Computed values

Within DFT (PBE), ordered Al0.5In0.5N (#123) (on the lattice of ScInN2) is found to have a Hill-averaged shear modulus G_H of 78.09 GPa, a Hill-averaged Young's modulus of 189.7 GPa, a C11 of 277.3 GPa, a C12 of -24.39 GPa and a C13 of 89.11 GPa.

L12-ordered AuFe3 was studied in DFT (LDA), where its lowest ω_opt(Γ) (< 0 if imaginary) equals 138.4 cm^-1.

bcc Mo was studied in TPSS, where its calculated band gap E_g equals 0.00 eV. In the lab, Mo (Im-3m) shows a band gap of 0 eV (a metal, no gap).

As2Cl2FeNb (#187) was studied in PBE+D3(BJ), where its atomic volume equals 17.9 Å3/atom.

Within DFT (PBE), ordered In0.4Ga0.2Al0.4Sb (#160) (+1% uniaxial strain along [1-100]) is found to have an avg. transverse strain ε_T of -0.259 %.

ordered Sn0.5Ge0.5Si2N4 (#6) (+2.4% uniaxial strain along [100], other dimensions held) was studied in PET-OMAD-S (machine-learned potential), where its strain energy per atom equals 4.965 meV/atom and its uniaxial stress (tension positive) equals 5.694 GPa.

Within DFT (LDA), CrMnV2O8 (C2/m) (+1% biaxial strain in the (001) plane) is found to have an a of 8.143 Å, a length of lattice vector b of 5.562 Å, a lattice parameter c of 5.936 Å, a crystal density of 4.162 g/cm^3, an average nearest-neighbour interatomic distance of 1.740 Å and a shortest Cr–neighbor distance in the first coordination shell of 1.891 Å.

Within RPBE, BaPbTi2O6 (Amm2) is found to have an average electron effective mass of 1.17 m₀.

Ba2O9SrTi3 (#25) (+4.5% shear strain between [100] and [001]) was studied in DFT (PBE) (remark: doubtful: the cells may differ in a second way, such as a distortion that only some of them made, so their differences needn't come from the stated change), where its reciprocal of the direction-averaged inverse hole effective mass equals 1.296 m₀, its strain energy per atom equals 5.998 meV/atom and its shear stress τ equals 3.780 GPa.

Sc3InGa2N6 (C2) was studied in PET-MAD-S 1.6 (machine-learned potential), where its atomic volume equals 10.9 Å3/atom.

Within PET-OMat-S (machine-learned potential), NaSbTe2 (#156) is found to have a lowest ω_opt(Γ) (< 0 if imaginary) of 39.69 cm^-1.

Al2Bi2Ni2O9 (#55) was studied in DFT (r2SCAN), where its magnetic moment per atom equals 0.13 μB/atom.

CuInO2 (#99) (at 6 GPa) was studied in DFT (PBEsol), where its atomic volume equals 11.2 Å3/atom. In the lab, CuInO2 (R-3m) at ambient pressure shows a volume of 13.60 Å³/atom (diffraction).

Within DFT (PBE), ordered Sc0.25Ga0.25Al0.5N (#6) (remark: doubtful: it includes the strain energy of another functional's geometry) is found to have an E_form of -1.17 eV per atom.

Within DFT (PBEsol), Hf3N6NbTi2 (#38) is found to have an E_form of -1.76 eV per atom.

ordered AlSe0.5S0.5 (#156) was studied in PBE+D3(BJ), where its atomic volume equals 22.9 Å3/atom.